Simulation summary

vdW-DF3-opt2 predicts that langbeinite-type dithallium dicadmium sulfate has a volume per atom of 15 Å³ per atom. In the lab, Tl2Cd2(SO4)3 (P213) shows a volume of 14.69 Å³/atom (diffraction).
DFT (r2SCAN) predicts that ZnSc2S4 (space group Fd-3m) has a volume per atom of 21 Å³ per atom.